{"compound": "cubic WMnFeAl", "space_group": "F-43m, no. 216", "method": "LDA", "remark": "without LO-TO splitting", "top optical phonon [cm-1]": 365}
{"compound": "Ca2Rh2Zn", "space_group": "Immm", "method": "r²SCAN", "remark": "without LO-TO splitting", "top optical phonon [cm-1]": 230}
{"compound": "CsRbTe", "space_group": "P42/mmc", "method": "LDA", "remark": "without LO-TO splitting", "top optical phonon [cm-1]": 102}
{"compound": "monoclinic Rb2NaInI4", "space_group": "P2/m, no. 10", "method": "PET-MAD-S 1.6 (machine-learned potential)", "remark": "without LO-TO splitting", "top optical phonon [cm-1]": 117}
{"compound": "orthorhombic Y4As3Sb", "space_group": "Cmmm, no. 65", "method": "GGA-PBEsol", "remark": "without LO-TO splitting", "top optical phonon [cm-1]": 206}
{"compound": "InGa5As6", "space_group": "P31m", "system": "+3% uniaxial strain along [11-20]", "method": "GFN1-xTB (tight binding)", "remark": "without LO-TO splitting", "top optical phonon [cm-1]": 237}
{"compound": "LiCaRuGa3", "space_group": "R3m", "system": "+1.5% biaxial strain in the (0001) plane, other dimensions held", "method": "HSE", "remark": "without LO-TO splitting", "top optical phonon [cm-1]": 358}
{"compound": "orthorhombic AuAs", "space_group": "Cmcm, no. 63", "method": "GGA-PBEsol", "remark": "without LO-TO splitting", "top optical phonon [cm-1]": 184}
{"compound": "rhombohedral Ni2PtAg3Bi6", "space_group": "R-3, no. 148", "method": "r²SCAN", "remark": "without LO-TO splitting", "top optical phonon [cm-1]": 159}
{"compound": "Sc2Ni2Ge", "space_group": "Immm", "method": "HSE03", "remark": "without LO-TO splitting", "top optical phonon [cm-1]": 270}
{"compound": "Ti2Ru3Al", "space_group": "P4/mmm", "system": "+1.2% biaxial strain in the (001) plane", "method": "HSE", "remark": "without LO-TO splitting", "top optical phonon [cm-1]": 381}
{"compound": "Ga3AlP2Sb2", "space_group": "Cmm2", "system": "+3% uniaxial strain along [001]", "method": "rVV10+SOC", "remark": "without LO-TO splitting", "top optical phonon [cm-1]": 360}
{"compound": "Y4RuNi3", "space_group": "P4/mmm", "method": "GGA-PBEsol", "remark": "without LO-TO splitting", "top optical phonon [cm-1]": 212}
{"compound": "orthorhombic SrPb3Se4", "space_group": "Cmmm, no. 65", "method": "HSE", "remark": "without LO-TO splitting", "top optical phonon [cm-1]": 150}
{"compound": "tetragonal Sr2AlO4", "space_group": "I4/mmm, no. 139", "method": "HSE12s", "remark": "without LO-TO splitting", "top optical phonon [cm-1]": 616}
{"compound": "cubic NbNiCo4", "space_group": "F-43m, no. 216", "system": "fixed NbIrCo4 cell", "method": "PET-OMat-S (machine-learned potential)", "remark": "without LO-TO splitting", "top optical phonon [cm-1]": 352}
{"compound": "KNbO3", "space_group": "P4mm", "system": "-1.5% uniaxial strain along [001]", "measured": "unstrained KNbO3 (orthorhombic perovskite, Amm2): highest zone-centre phonon 602 cm⁻¹ (ceramic, 300 K, Raman scattering)", "method": "r²SCAN", "remark": "without LO-TO splitting", "top optical phonon [cm-1]": 592}
{"compound": "cubic Mn2CoAl", "space_group": "F-43m, no. 216", "method": "r²SCAN", "remark": "without LO-TO splitting", "top optical phonon [cm-1]": 338}
{"compound": "orthorhombic Li2Mg", "space_group": "Cmcm, no. 63", "method": "SevenNet-0 (machine-learned potential)", "remark": "without LO-TO splitting", "top optical phonon [cm-1]": 297}
{"compound": "Sr3Ti2SnO9", "space_group": "P-3m1", "method": "rigid-ion Morse (force field)", "remark": "without LO-TO splitting", "top optical phonon [cm-1]": 835}
{"compound": "cubic IrRhZnGa", "space_group": "F-43m, no. 216", "system": "ε_biax = +3% in the (110) plane", "method": "MACE-MPA-0 (machine-learned potential)", "remark": "without LO-TO splitting", "top optical phonon [cm-1]": 195}
{"compound": "rhombohedral Pb2CdSnSe4", "space_group": "R3m, no. 160", "method": "r²SCAN", "remark": "without LO-TO splitting", "top optical phonon [cm-1]": 160}
{"compound": "trigonal MgYAu2Cd2", "space_group": "P-3m1, no. 164", "system": "+1.5% (0001) biaxial strain, out-of-plane dimension fixed", "method": "r²SCAN", "remark": "without LO-TO splitting", "top optical phonon [cm-1]": 224}
{"compound": "monoclinic AlInGaBAs4", "space_group": "Pm, no. 6", "system": "under 1.5 GPa pressure", "method": "r²SCAN", "remark": "without LO-TO splitting", "top optical phonon [cm-1]": 577}